Simulation summary

monoclinic indium(II) telluride (InTe) (P2/m)
functional: r2SCAN+rVV10
magnetic moment per atom: 0.00 Bohr magnetons per atom

cubic barium yttrium tantalate (Ba$_{2}$YTaO$_{6}$) (Fm$\bar{3}$m)
functional: HSE06
calculated electronic band gap: 4.98 eV
observed: band gap = 4.6 eV (powder, diffuse reflectance)

cubic CoRuAl$_{2}$ (Fm$\bar{3}$m)
functional: r2SCAN
r.m.s. velocity on the Fermi surface: 6.90 10⁵ m/s
plasma energy along the a direction: 5.21 eV
plasma frequency along the b axis: 5.21 eV
ħω_p,c: 5.21 eV

Li7Ag32InF40 (P-4), (001) surface
functional: r2SCAN
remark: perhaps lowered by a distortion
E$_{surf}$: 0.45 J/m²

trigonal NaBi$_{4}$S$_{7}$ (P$\bar{3}$m1)
functional: r2SCAN+rVV10
remark: the magnetic order is undecided
magnetic moment per atom: 0.06 Bohr magnetons per atom

tetragonal Cr$_{2}$MoO$_{6}$ (P$\bar{4}$2$_{1}$m)
functional: r2SCAN+U
density: 5.34 g/cm³
E$_{hull}$ (compound itself excluded from the hull): 51 meV atom⁻¹
DOS at the Fermi level: 0.05 per eV per atom

triclinic barium divanadate (Ba$_{2}$V$_{2}$O$_{7}$) (P$\bar{1}$), (001) surface plane
functional: r2SCAN
E$_{surf}$: 0.44 J/m²

monoclinic Ba$_{16}$CuAl$_{6}$TaSb$_{8}$S$_{40}$ (Cm)
functional: HSEsol
formation energy from the elements: -1.53 eV atom⁻¹

Cs2Sc5MgIr8Ge2 (I4/mmm)
functional: r2SCAN+rVV10
calculated electronic band gap: 0.00 eV

MgNiW4N8 (P2/m)
functional: r2SCAN
calculated electronic band gap: 0.00 eV

hexagonal PdReN$_{2}$ (P6$_{3}$/mmc), face: (0 0 1), rich: N
functional: r2SCAN
E$_{surf}$ of the energetically preferred (001) termination in the N-rich limit: 1.70 J/m²
Φ of the (001) surface (lowest-energy termination, N-rich limit): 7.47 eV

InAl3Sb4 (Pmn21)
functional: an optimally tuned hybrid (PBE-based)
tuned SR EXX fraction: 26.9 %
spatial spread of the Wannier orbital on which the hybrid functional is tuned: 4.36 Å²

triclinic Rb$_{2}$Os$_{2}$O$_{9}$ (P1)
functional: r2SCAN
O$_{2}$ release energy: 0.85 eV per molecule
first-step weight loss due to O$_{2}$ release: 2.3 %

hexagonal Mo$_{9}$Se$_{11}$ (P6$_{3}$/m)
functional: r2SCAN
mean atomic volume: 24.1 Å3/atom
observed: volume = 23.29 Å³/atom (293 K, diffraction)

LiLuO2 (R-3m), (0001) surface
functional: r2SCAN
E$_{surf}$: 0.69 J/m²

orthorhombic Ba$_{2}$TaP$_{3}$ (Cmcm)
functional: r2SCAN
formation energy from the elements: -1.15 eV atom⁻¹

Li2Te2O5 (P21/c), (100) surface
functional: r2SCAN
ionization energy: 5.94 eV

β′-molybdic oxide (P2$_{1}$/c), interstitial copper atom (Cu$_{i}$)
functional: r2SCAN
V(host + one Cu atom) − V(host): -19.0 Å³
Cu-induced change in net cell magnetic moment (one atom added): 0.00 Bohr magnetons

hexagonal CaRh$_{3}$Ga$_{2}$ (P6/mmm), (21$\bar{3}$0) surface plane
functional: r2SCAN
electron work function: 3.67 eV

tetragonal Li$_{8}$Cd$_{4}$InSn$_{2}$SbTe$_{16}$ (P$\bar{4}$)
functional: r2SCAN+rVV10
bulk modulus K: 26 GPa

monoclinic CuIrTe$_{4}$ (P2$_{1}$/c)
functional: r2SCAN+rVV10
bulk modulus K: 86 GPa

Cd3ZnTe4 (P-43m)
functional: r2SCAN+rVV10
bulk modulus K: 45 GPa

monoclinic Ca$_{2}$Bi$_{2}$O$_{7}$ (C2/c), (100) surface plane
functional: r2SCAN
E$_{surf}$: 1.44 J/m²

orthorhombic Li$_{3}$Al$_{3}$SbAsTe$_{2}$Br$_{2}$ (Pmm2)
functional: r2SCAN+rVV10
density: 3.71 g/cm³
E$_{hull}$ (compound itself excluded from the hull): 28 meV atom⁻¹
cohesive energy E$_{c}$: 3.46 eV atom⁻¹

YAu2 (I4/mmm), (110) surface, slab: large
functional: r2SCAN
r2SCAN-calculated hydrogen adsorption energy ΔE_H: -0.13 eV
r2SCAN-calculated sulfur adsorption energy ΔE_S: -1.57 eV
difference in adsorption energies (H minus S) at the r²SCAN level: 1.45 eV

hexagonal CaOs$_{2}$ (P6$_{3}$/mmc)
functional: r2SCAN
calculated electronic band gap: 0.00 eV

rhombohedral Nb$_{9}$Sn$_{4}$C$_{6}$ (R$\bar{3}$m)
functional: PBEsol
calculated electronic band gap: 0.00 eV

orthorhombic Li$_{7}$BiGa$_{4}$O$_{12}$ (Pmn2$_{1}$)
functional: r2SCAN+rVV10
mean atomic volume: 10.8 Å3/atom

orthorhombic SrOsSi$_{2}$ (Cmcm)
functional: r2SCAN
magnetic moment per atom: 0.00 Bohr magnetons per atom

Sc2N (I4/m)
functional: r2SCAN
formation energy from the elements: -1.24 eV atom⁻¹

BaHg2S3 (C2)
functional: HSE06
calculated smallest valence-to-conduction band separation at the same k-point: 3.11 eV
calculated E$_{gap}$ with SO coupling: 3.12 eV

Rb2SrPbF6 (P21/c)
functional: r2SCAN+U
density: 4.70 g/cm³
E$_{hull}$ (compound itself excluded from the hull): 37 meV atom⁻¹